Simulation summary

Q: What does GW (G₀W₀@PBE) give for barium monoselenide (space group Fm3̄m) (lattice parameters set to BaS values)?
A: The theoretical VBM–CBM gap is 2.9 eV.
When unstrained BaSe (NaCl type, Fm-3m) is measured, the band gap is 3.42 eV (single crystal, 2 K, indirect, X conduction band to Γ valence band).

Task: estimate the GFN1-xTB (tight binding) result for SiGe (space group Pmma) (+2.4% biaxial strain in the (100) plane) (remark: without LO-TO splitting).
Answer: highest-frequency Γ mode without LO–TO splitting 415 cm^-1
Experimentally, Si0.5Ge0.5 (diamond-type random alloy, Fd-3m) has a highest zone-centre phonon of 490 cm⁻¹ (film, 300 K, Raman scattering).